Simulation summary

Crystal; Symmetry; System; Functional; Remark; Result; measured
Co2PtNiSi4; Pm; -3% biaxial strain in the (001) plane; DFT-PBEsol; -; "unit-cell parameter a 4.989 Å; b lattice parameter 3.227 Å; c lattice constant 5.960 Å; D_calc 8.376 g/cm³; ⟨dNN⟩ 2.260 Å; shortest Co–X distance (X in the first shell) 2.203 Å"; -
sodium iron tin oxide NaFeSn2O6; C2/c, no. 15; (001) biaxial strain, ε = +1.6%; DFT-PBEsol; not the ground state; "largest atomic spin magnetic moment 3.979 Bohr magnetons; energy difference ΔE with respect to the unstrained lattice 1.724 meV/atom; direction-averaged in-plane stress σip (positive for tension) 1.409 GPa"; -
Zn2Cd2S3Se; R3m, no. 160; under uniaxial strain of +3% in the [0001] direction; DFT-r2SCAN; -; average strain perpendicular to the loading direction -0.882 %; -
Pb4C3Ge; P-43m, no. 215; -; DFT-r2SCAN; -; lowest zone-center optical phonon frequency (negative if imaginary) 58.22 cm^-1; -
lanthanum palladium nickel oxide La4PdNiO8; C2/m, no. 12; -; DFT-PBE; not the ground state; "D(E) averaged from about 0.4 eV below to about 0.4 eV above EF 0.178 states/eV per atom; spin polarization around the Fermi energy -15.84 %; largest atomic spin magnetic moment 0.964 Bohr magnetons"; -
CsCl-type PdMg; -; under uniaxial strain of +3% in the [001] direction; DFT-r2SCAN; -; "D(E) averaged from about 0.2 eV below to about 0.2 eV above EF 0.375 states/eV per atom; average band velocity magnitude at EF 6.604 10⁵ m/s; uniaxial stress σ (positive in tension) -1.381 GPa"; -
ordered Sn0.25Si0.75O2; C2/m, no. 12; -; HSE06@PBE; -; computed band gap 5.37 eV; -
scandium indium yttrium nitride ScInYN3; P-3m1, no. 164; -; rev-vdW-DF2; doubtful: it includes the strain energy of another functional's geometry; E_f -1.26 eV atom⁻¹; -
TiMnO3-II; -; (0001) biaxial strain, ε = -1.5%; DFT-PBE; -; volume 10.7 Å³/atom; unstrained TiMnO3 (R-3): volume 10.89 Å³/atom (diffraction)
SiC7; P-43m, no. 215; (001) biaxial strain, ε = +2%; HSE06@PBE; -; computed band gap 3.20 eV; -
hafnium tin selenide Hf2SnSe6; Immm, no. 71; -; DFT-r2SCAN; doubtful: it includes the strain energy of another functional's geometry; E_f -0.79 eV atom⁻¹; -
NaBi2; Fd-3m; -; DFT-PBE; doubtful; D(E) averaged from about 0.2 eV below to about 0.2 eV above EF 0.637 states/eV per atom; -
CsCl-type SiRu; -; lattice fixed to that of AlRu; DFT-PBE; doubtful; average band velocity magnitude at EF 8.019 10⁵ m/s; -
ordered GaSb0.25As0.75; P3m1, no. 156; -; PBE0; -; computed smallest valence-to-conduction band gap at the same k-point 1.007 eV; GaSb0.25As0.75 (alloy, F-43m): band gap 1.08 eV (film, 300 K, photoemission)
double perovskite NbYBa2O6; -; (111) biaxial strain, ε = +1%; DFT-PBE; -; computed band gap 2.93 eV; unstrained NbYBa2O6 (Fm-3m): band gap 3.8 eV (powder, diffuse reflectance)
ordered In0.5Ga0.5Sb; P3m1, no. 156; under uniaxial strain of -3% in the [11-20] direction; DFT-HSE06; doubtful: the step to a band edge, which was taken from another method's bands, may not hold here; computed band gap 0.00 eV; unstrained In0.5Ga0.5Sb (alloy, F-43m): band gap 0.43 eV
CoIn3; P42/mnm; -0.75% biaxial strain in the (001) plane; SCAN; -; computed band gap 0.00 eV; -
MgSiO3; C2/m, no. 12; -; DFT-PBE; -; E_f -2.75 eV atom⁻¹; MgSiO3 (enstatite, Pbca): formation enthalpy -1548.9 kJ/mol (298 K)
chalcopyrite GaCuSe2; I-42d, no. 122; -; SevenNet-l3i5 (machine-learned potential); without LO-TO splitting; ω_max(Γ) 232 cm^-1; highest zone-centre phonon 257 cm⁻¹ (polarised infrared reflectivity)
ordered Hf0.4Zr0.6Se2; C2/m, no. 12; -; SevenNet-l3i5 (machine-learned potential); "doubtful: it relaxed to a cell whose proportions differ from the given one's by over 8%; without LO-TO splitting"; ω_max(Γ) 211 cm^-1; -
molybdenum phosphide MoP; P-6m2, no. 187; under +2.25% shear between [1-100] and [11-20]; CHGNet 0.3.0 (machine-learned potential); without LO-TO splitting; ω_max(Γ) 269 cm^-1; unstrained MoP (P-6m2): highest zone-centre phonon 409 cm⁻¹ (single crystal, Raman at room temperature)
ordered Sn1.5Ge1.5N4; C2, no. 5; under uniaxial strain of +1% in the [100] direction; GLLB-SC; -; electron effective mass 0.16 m0; -
Se3Cl2; P21/c, no. 14; -; SCAN; doubtful; hole conductivity effective mass (directional harmonic mean) 1.319 m0; -
Mo2SSe2Te; P3m1, no. 156; -; DFT (LDA); -; volume 19.8 Å³/atom; -
In3LaB4O12; R32, no. 155; -; DFT-PBE; -; "D_calc 5.019 g/cm³; ⟨dNN⟩ 1.552 Å; unit-cell parameter a 10.01 Å; c lattice constant 8.221 Å; average nearest-neighbor distance at the 6-coordinate In site 2.181 Å"; -
Sc3Ni13B2; P6/mmm; -; DFT-PBE; -; largest atomic spin magnetic moment 0.320 Bohr magnetons; -
ScTaO4; I-4m2; +3% uniaxial strain along [100]; DFT-r2SCAN; -; electron effective mass 0.52 m0; -
Ga2B4N3P3; Cm; -; PBE+D4; doubtful: it includes the strain energy of another functional's geometry; E_f -0.34 eV atom⁻¹; -
ordered Sc0.5In0.5N; R-3m, no. 166; under uniaxial strain of +4.5% in the [1-100] direction; DFT-PBE; -; volume 12.6 Å³/atom; -
Cs2KMn2O4; Cmcm; -; PBE+U; -; magnetization M 0.78 μB per atom; -
barium strontium titanium oxide BaSrTi2O6; Amm2, no. 38; -; DFT-PBEsol; -; "unit-cell parameter a 3.928 Å; b lattice parameter 7.867 Å; c lattice constant 7.971 Å; D_calc 5.619 g/cm³; ⟨dNN⟩ 2.080 Å"; -
inverse spinel In2MgO4; Imma, no. 74; -; mBJ; -; computed smallest valence-to-conduction band gap at the same k-point 3.324 eV; -